| compound | symmetry | case | theory | average volume per atom [Å³/atom] | experiment |
|---|---|---|---|---|---|
| Cs3CuMoS4Se | P2_1/m, No. 11 | - | r2SCAN+rVV10 | 34 | - |
| CsTi50 | I4/m, No. 87 | - | PBEsol | 17 | - |
| Ca5In2Ir | I4/mcm, No. 140 | - | r²SCAN | 29 | - |
| CuGaGe2Hf2 | Immm, No. 71 | - | r²SCAN | 17 | - |
| Al7Mn7Ni2 | Pmm2, No. 25 | - | r²SCAN | 13 | - |
| Au3Pb7Pt7Sc3Sn3Th3Zr4 | R3m, No. 160 | - | r2SCAN+rVV10 | 24 | - |
| Cs6As2Se7 | P21/m | - | HSE06+D3 | 37 | - |
| AlF7Pd | P2_1/c, No. 14 | - | r2SCAN+rVV10 | 11 | - |
| BaCaFO5RbTe | P4/nmm, No. 129 | - | r²SCAN | 15 | - |
| AgHg3Nd2 | Fmmm, No. 69 | - | r²SCAN | 25 | - |
| HfO8Rb4Y2Zn | Cmce, No. 64 | - | r2SCAN+rVV10 | 16 | - |
| La11S8Se8 | C2, No. 5 | - | r²SCAN | 27 | - |
| Cu2HgSnTe4 | Pna2_1, No. 33 | - | r2SCAN+rVV10 | 30 | - |
| Ag32F40Li7Tl | P1, No. 1 | - | r²SCAN | 13 | - |
| MgGe2W3O12 | R-3c | - | r²SCAN | 16 | - |
| As9Ga7Zn2 | Imm2, No. 44 | - | r²SCAN | 23 | - |
| Ge2Pd5 | C2/c, No. 15 | - | r²SCAN | 15 | - |
| Ge2O6Ti | P-31m, No. 162 | - | HSE06 | 10 | - |
| GaVZn2 | P4/mmm, No. 123 | - | r²SCAN | 14 | - |
| CNU | C2/m, No. 12 | - | r²SCAN | 13 | - |
| PdBi2 | Pa-3 | no spin | r²SCAN | 26 | PdBi2 (I4/mmm): volume = 24.46 Å³/atom (diffraction) |
| Rb2CuVSe4 | Fddd | - | r2SCAN+rVV10 | 29 | - |
| ordered PtTe1.5S0.5 | P6_3mc, No. 186 | - | r2SCAN+rVV10 | 24 | - |
| AsGaSi | Pmn2_1, No. 31 | - | r²SCAN | 22 | - |